Task: estimate the r²SCAN result for C15 MgZn₂.
Answer: crystal density 5.34 g/cm3, energy relative to the most stable decomposition products 10 meV per atom, cohesive energy per atom 1.71 eV/atom and density of states at the Fermi energy 0.18 per eV per atom
When MgZn2 (η', distorted Ni2In (B8_2) type, P21/m) is measured, the density is 4.34 g/cm³ (density from lattice constants, precipitate in Al-Zn-Mg alloy, electron diffraction).

Q: What does r²SCAN give for aragonite CaCO3 (Pnma)?
A: The phononic thermal conductivity κph parallel to the crystallographic a axis at room temperature from the BTE at the r2SCAN level is 2.54 W m-1 K-1, the κL along b at room temperature (r2SCAN, phonon BTE) is 2.49 W m-1 K-1, the c-axis lattice thermal conductivity at room temperature from the Boltzmann transport equation with r2SCAN is 2.31 W m-1 K-1, the Λ50 at room temperature (phonon BTE, r2SCAN) is 6.5 nm, the isotope-pure κph at room temperature, averaged over directions (BTE, r2SCAN) is 2.52 W m-1 K-1 and the 4-phonon to total scattering rate ratio for heat-carrying modes (phonon BTE, r2SCAN, 300 K) is 24.9 %.
In experiments on it, the thermal conductivity is 2.24 W/(m K) (aragonite, 293 K) and the thermal conductivity is 2.23 W/(m K) (aragonite).

Q: What does r2SCAN+rVV10 give for monoclinic LuSc₃Mn₄Si₄ (Pm)?
A: The current spin polarization is 0.00 %, the Fermi velocity (RMS average) is 1.47 10⁵ m/s, the minimum directional plasma frequency is 1.22 eV, the bulk resistivity times mean free path, ρ0λ is 37.1 10⁻¹⁶ Ω m², the minimum ρλ over the transport axes is 26.6 10⁻¹⁶ Ω m² and the ρλ along the worst axis is 49.2 10⁻¹⁶ Ω m².

Task: estimate the r2SCAN+U result for rhombohedral Cu₃Mg(OH)₆Cl₂ (R-3m).
Answer: elastic shear modulus 26 GPa and elastic modulus 70 GPa

Task: estimate the r2SCAN+rVV10 result for orthorhombic BaLuAgSe₃ (Cmcm).
Answer: magnetic moment per atom 0.00 μ_B/atom

Q: What does r²SCAN give for the (213) surface of CaZnF4 (I41/a)?
A: The specific surface energy is 0.65 J/m^2.

Task: estimate the r2SCAN+rVV10 result for monoclinic BaIn₄Te₇ (Pc).
Answer: theoretical band gap 1.47 eV

Q: What does PBEsol give for the (221) surface of A15 V3Si (Pm-3n)?
A: The work function φ is 4.08 eV.
Experimentally, V3Si (A15 (beta-tungsten structure), Pm-3n) has a work function of 4.4 eV ((001) face, previous measurement quoted).